First-principles data

Compound, Symmetry, Case, Method, E_f [eV per atom], observed
GeSeS, "P-1, no. 2", -, r2SCAN+rVV10, -0.33, -
Ag5TiS4, "P-1, no. 2", -, r2SCAN+rVV10, -0.47, -
MoAu5P4, "P-1, no. 2", -, r2SCAN+rVV10, 0.01, -
PNO5, "P212121, no. 19", -, r2SCAN+rVV10, -1.16, -
RhAu3Sb2, P1, -, r2SCAN+rVV10, -0.20, -
bismuth ferrite, "Pm, no. 6", -, HSE06, -1.43, -
YFe, "Pnma, no. 62", -, PBEsol, -0.01, -
AuGaSiO5, Cmcm, -, r2SCAN, -1.72, -
SnNb2SbO7F, P21, -, HSE06, -2.27, -
Zn2GeO3, "P21, no. 4", -, r2SCAN, -1.54, -
ZnGaMoO4, "R3m, no. 160", -, r2SCAN+U, -1.96, -
MoNi4P, "P21/m, no. 11", -, r2SCAN, -0.28, -
Ge3As2Se3, R-3m, no spin, r2SCAN+rVV10, -0.17, -
strontium bromide, "P42/mnm, no. 136", -, r2SCAN, -2.39, SrBr2 (P4/n): formation enthalpy = -717.6 kJ/mol (298 K)
VCuSi, "P-62m, no. 189", -, r2SCAN, -0.31, -
ScGe3N5, "P21/m, no. 11", -, r2SCAN, -0.56, -
Cu2ZnNiO5, "Pna21, no. 33", -, r2SCAN+U, -1.05, -
BiAl(BO3)2, "C2, no. 5", -, r2SCAN, -2.46, -
CdSc2S4, "Cmcm, no. 63", -, r2SCAN, -1.73, -
Cu3Au-type Pt3Sn, -, -, r2SCAN, -0.39, "formation enthalpy = -200 kJ/mol (give or take 0.022, at 298 K, by direct calorimetry)"
Sn3SbAs, "P63/mmc, no. 194", -, r2SCAN+rVV10, 0.22, -
Fe3Ag, "Pm-3m, no. 221", -, r2SCAN, 0.33, -
Mn3Ir9B4, "P-6m2, no. 187", -, r2SCAN, -0.29, -
InGeTe, "R-3m, no. 166", -, r2SCAN+rVV10, -0.25, -
TcFe2P, I-4, -, r2SCAN, -0.29, -
YNiGaS4, "Pnma, no. 62", -, r2SCAN+rVV10, -1.28, -
Sc5C2, "R-3m, no. 166", -, r2SCAN, -0.48, -
Ba3Y8ZnO16, "P-4m2, no. 115", -, r2SCAN, -3.43, -
CuGe2As3, "Cc, no. 9", -, r2SCAN, -0.07, -
gallium selenide, "P21/c, no. 14", -, vdW-DF-cx, -0.46, "GaSe (phase not stated): formation enthalpy = -0.759 eV/atom (298 K, combustion calorimetry)"
Mn3Al2Sn5Si4, P4/mmm, -, r2SCAN, -0.07, -
Ga2CrO5, "P-1, no. 2", -, r2SCAN+U, -2.02, -